PbBrI (R3̄m), under biaxial strain of +1% in the (0001) plane; HSE06+D3; cell volume per atom 41.0 A^3/atom
ordered Mg₀.₅Zn₀.₅Se (P4̄m2), under an applied pressure of 2 GPa; PET-OMat-S (machine-learned potential); cell volume per atom 24.4 A^3/atom
SrCu₂F₆ (P3̄1m), constrained to the SrNi₂F₆ lattice; PET-OMat-S (machine-learned potential); softest optical mode frequency at q = 0 (negative if unstable) -226.8 cm-1
Mn2B (I4/mcm), -1% biaxial strain in the (100) plane; r²SCAN; softest optical mode frequency at q = 0 (negative if unstable) 245.5 cm-1
Y₃InN (Pm3̄m), under biaxial strain of +2.25% in the (001) plane; DFT-LDA; cell volume per atom 21.6 A^3/atom
HfNi₆Sn (P4/mmm); DFT-LDA; enthalpy of formation -0.42 eV per atom
Cd₄PbS₅ (R3m); PET-OMat-S (machine-learned potential); cell volume per atom 27.9 A^3/atom
AlB2-type ScB₂ (P6/mmm); r²SCAN; cell volume per atom 10.1 A^3/atom [experiment: volume = 10.08 Å³/atom (diffraction)]
BaCuO2 (Cmcm); MACE-MPA-0 (machine-learned potential) (remark: without LO-TO splitting); top zone-centre optical mode 529 cm-1
ordered Ge₀.₅Sn₀.₅SSe (Cm); HSE06+D3(BJ); enthalpy of formation -0.39 eV per atom
SrTiO₃ (Imma); r²SCAN; calculated bandgap 2.30 eV [experiment: SrTiO3 (Pm-3m): band gap = 3.2 eV (powder, photoelectrochemical photocurrent spectrum)]
MgZr₂Ga (P4/mmm); PET-MAD-S 1.6 (machine-learned potential); softest optical mode frequency at q = 0 (negative if unstable) 140.2 cm-1